DFT results

Crystal; Space group; Functional; B0 [GPa]; measured
GaNb₃N₄; Pm3̄m; r²SCAN; 275; -
CoIn; P6/mmm; r²SCAN; 101; -
YAsP₄; P2₁/m; r²SCAN; 69; -
Ir2Ag; P-3m1; r²SCAN; 243; -
BaPd₂Sn; Pmmn; GGA-PBEsol; 53; -
BaSr₂OsO₆(O₂); P2/m; r²SCAN; 88; -
Fe₈Co₂Ga; R3m; r²SCAN; 179; -
Cu2AlS3; Cc; r2SCAN+rVV10; 90; -
KCuHfS₃; Cmcm; r2SCAN+rVV10; 49; -
BaZr(AsO₄)₂; C2/m; r2SCAN+rVV10; 53; -
Y2TiN3; Immm; r²SCAN; 195; -
SrZr₄Te₈; C2/m; r2SCAN+rVV10; 29; -
Ca₃Al₂Ge₂; Immm; r²SCAN; 51; -
CsPt₂S₃; R3̄m; r²SCAN; 35; -
K₂AlF₅ (potassium pentafluoroaluminate); P4/mmm; r²SCAN; 31; -
NdHfSbO6; P312; r²SCAN; 147; -
BaPt(BO₃)₂; R3̄; r²SCAN; 120; -
SrMgCl₄; I4₁/a; r²SCAN; 35; -
FePtSbO₆; P3̄1c; r2SCAN+U; 192; -
α-MnMoO4-type chromium vanadate; -; r2SCAN+U; 163; CrVO4 (orthorhombic CrVO4-type (phase III), Cmcm): bulk modulus = 63 GPa (300 K, high-pressure powder XRD)
La₃ScIn₄; P4/mmm; r²SCAN; 55; -
Sc₃SbTe₂; Immm; r2SCAN+rVV10; 69; -
Ca2GaGe; Amm2; r²SCAN; 47; -
MnTiSe₄; P3̄m1; r²SCAN; 25; -
Y₄NiAg; F4̄3m; r²SCAN; 59; -
Na3Sn4S8; C2/m; r2SCAN+rVV10; 47; -
Ag2IrO4; C2/m; r²SCAN; 116; -
Mn2Co3Si; P63/mmc; GGA-PBEsol; 198; -
MnSnF6; R-3; r2SCAN+U; 16; -
cubic pyrochlore yttrium pyrogermanate; -; r²SCAN; 216; -
Sc₂GaS; Cmcm; r2SCAN+rVV10; 96; -
In4GeSb2Te; I-42m; r²SCAN; 43; -